Calculations on PbCdSe2 (space group Pmc21) with HSE06 yield a computed lowest direct band-gap energy E_dir of 2.418 eV and a hole eff. mass (directional harmonic avg.) of 0.586 mₑ.
With HLE17, we obtain for TlInSeCl6 (space group I-4) (uniaxial strain ∥ [001]: -2.4%, transverse dimensions constant) a computed lowest direct band-gap energy E_dir of 2.403 eV.
With DD-r²SCANH, we obtain for GaAl2As2Sb (space group I-4m2) (uniaxial strain ε = +0.75% along [100]) a computed lowest direct band-gap energy E_dir of 1.705 eV.
With PBEsol, we obtain for Cs2CaCl2I2 (space group I4/mmm) (uniaxial strain ε = +3% along [100]) a computed lowest direct band-gap energy E_dir of 4.288 eV.
With BLYP, we obtain for Ga2O3 (space group Ia-3) a computed lowest direct band-gap energy E_dir of 2.828 eV. In experiments on Ga2O3 (β, C2/m), the smallest direct gap is 4.9 eV (ARPES).
With PBE0, we obtain for Al4N2PAs (space group I-4) a computed lowest direct band-gap energy E_dir of 2.987 eV.
With HSE06, we obtain for AuGaSeTe (space group Cc) (remark: doubtful: it relaxed to a cell whose proportions differ from the given one's by over 8%) a computed lowest direct band-gap energy E_dir of 1.000 eV and a hole eff. mass (directional harmonic avg.) of 0.212 mₑ.
Calculations on BiCuHfS4 (space group Imma) with PBEsol yield a computed lowest direct band-gap energy E_dir of 0.432 eV.
With HSE06, we obtain for Ba2STe (space group R-3m) a computed lowest direct band-gap energy E_dir of 2.624 eV.
With rMGGAC, we obtain for Ga2AlN2P (space group Imm2) ((001)-plane biaxial strain: +2.4%, cell clamped out of plane) (remark: doubtful: the run may have ended in a false, metastable or unconverged electronic or spin state) a computed lowest direct band-gap energy E_dir of 1.095 eV.
Calculations on β-ZrMo2O8 with r2SCAN yield a computed lowest direct band-gap energy E_dir of 3.397 eV.
Calculations on CsLuO2 (space group P63/mmc) with r2SCAN yield a computed lowest direct band-gap energy E_dir of 3.358 eV.
Calculations on RbCaSb (space group P4/nmm) with DD-RSH-CAM yield a computed lowest direct band-gap energy E_dir of 2.499 eV.
Calculations on AgMgRhH6 (space group F-43m) (at the lattice parameters of NaMgRhH6) with r2SCAN yield a computed lowest direct band-gap energy E_dir of 3.672 eV.
With HSE06+D3, we obtain for Hf2SnS6 (space group P-3m1) a computed lowest direct band-gap energy E_dir of 2.624 eV.
With LDA, we obtain for Ba4As2ClBr (space group P2/m) a computed lowest direct band-gap energy E_dir of 1.022 eV.
Calculations on NaInO2 (space group R3m) with HSEsol yield a computed lowest direct band-gap energy E_dir of 3.467 eV. Experimentally, NaInO2 (R-3m) has a band gap of 3.85 eV (powder, diffuse reflectance).
With AM05, we obtain for Ga3Al2As3P2 (space group Cm) a computed lowest direct band-gap energy E_dir of 1.331 eV.
With HSE06, we obtain for Rb2K3LiO2Te (space group Pmm2) a computed lowest direct band-gap energy E_dir of 2.087 eV.
With PBEsol+D3, we obtain for LaFClI (space group R3m) (+0.75% biaxial strain in the (0001) plane) a computed lowest direct band-gap energy E_dir of 3.011 eV.
Calculations on MgIn4As4Se (space group R3m) with HSE06 yield a computed lowest direct band-gap energy E_dir of 0.462 eV.
Calculations on Al6NP5 (space group Pmm2) with PBEsol yield a computed lowest direct band-gap energy E_dir of 0.364 eV.
With M06-2X, we obtain for AlBNP (space group P3m1) (at 20 GPa) a computed lowest direct band-gap energy E_dir of 4.953 eV.
With HSE06, we obtain for MgGa2GeN4 (space group I-42m) a computed lowest direct band-gap energy E_dir of 3.445 eV.